r²SCAN+rVV10 run on Cs3SbO3 (P63) finished: formation energy per atom = -1.61 eV atom⁻¹
r²SCAN+rVV10 run on Co2O2(SO4)·3H2O (Cc), no spin finished: formation energy per atom = -1.20 eV atom⁻¹
r²SCAN+rVV10 run on MgZnTe2 (Pna2_1, No. 33) finished: formation energy per atom = -0.76 eV atom⁻¹
r²SCAN run on Zr3Co4NiB2 (P4/mbm, No. 127) finished: net magnetic moment μ = 0.34 μB/atom
r²SCANh run on Sr5Ta4O15 (P-3c1, No. 165) finished: computed minimum direct band gap = 4.83 eV, computed electronic band gap E_g with SOC included = 4.70 eV, ρ_calc = 7.31 g/cm³, energy relative to competing phases = -14 meV per atom; vs experiment: Sr5Ta4O15 (P-3m1): band gap 4.51 eV (powder, optical absorption), band gap 4.75 eV (powder)
r²SCAN run on Ba6Pa2O11 (P1), no spin finished: ρ_calc = 6.33 g/cm³, E_coh = 6.24 eV atom⁻¹
r²SCAN run on RbMnO4 (I41/a) finished: atomic volume = 17.2 Å³/atom; vs experiment: RbMnO4 (Pnma): volume 17.42 Å³/atom (diffraction)
r²SCAN+rVV10 run on MnI2·4H2O (P4/m) finished: formation energy per atom = -1.00 eV atom⁻¹; vs experiment: MnI2(H2O)4 (phase not stated): formation enthalpy -0.9468 eV/atom (298 K)
r²SCAN run on Cs4Sn2S5 (Cm, No. 8) finished: net magnetic moment μ = 0.00 μB/atom
r²SCAN run on LiScTiO4 (I-4m2, No. 119) finished: formation energy per atom = -3.25 eV atom⁻¹
HSE run on LiTl2GaF6 (Fm-3m, No. 225) finished: net magnetic moment μ = 0.00 μB/atom
r²SCAN run on Gd2Al7 (Imma, No. 74) finished: atomic volume = 19.2 Å³/atom
PBEsol, Reuss's bound at 300 K run on TlAl2AsO6 (P312, No. 149) finished: PBEsol Reuss bulk modulus K_R at 300 K = 57.4 GPa
r²SCAN+U run on ZnW2O4 (Fd-3m, No. 227) finished: ρ_calc = 9.80 g/cm³, energy relative to competing phases = 195 meV per atom
HSE run on K3NaO2 (Ibam, No. 72) finished: atomic volume = 19.8 Å³/atom
rev-vdW-DF2 run on As2SeS (P1, No. 1) finished: atomic volume = 24.0 Å³/atom
r²SCAN+U+rVV10 run on VReCl6 (P-1, No. 2) finished: atomic volume = 22.5 Å³/atom
r²SCAN run on La5FePb3 (P6_3/mcm, No. 193) finished: maximum on-site magnetic moment = 2.50 Bohr magnetons, magnetization = 0.04 T, spin polarization ratio at the Fermi energy (absolute value) = 76 %, min(E_non-FM) − E_FM = 77 meV per magnetic atom
r²SCAN run on Mn2Co2N (P4/mmm, No. 123) finished: formation energy per atom = -0.16 eV atom⁻¹
r²SCAN+U+rVV10 run on titanium tribromide (Cmcm, No. 63) finished: ρ_calc = 4.18 g/cm³, energy relative to competing phases = 46 meV per atom; vs experiment: TiBr3 (rhombohedral, R-3): density 4.24 g/cm³ (X-ray diffraction)
GGA-PBE run on arsenic (Cmmm, No. 65) finished: atomic volume = 21.8 Å³/atom; vs experiment: As (R-3m): volume 21.52 Å³/atom (299 K, diffraction)
HSEsol run on LaLuN2 (R-3m) finished: formation energy per atom = -1.65 eV atom⁻¹
r²SCAN+rVV10 run on PbHgF6 (R-3, No. 148) finished: modulus of rigidity = 10 GPa, modulus of elasticity in tension = 27 GPa
r²SCAN run on AgTaCl6 (R-3, No. 148) finished: atomic volume = 25.1 Å³/atom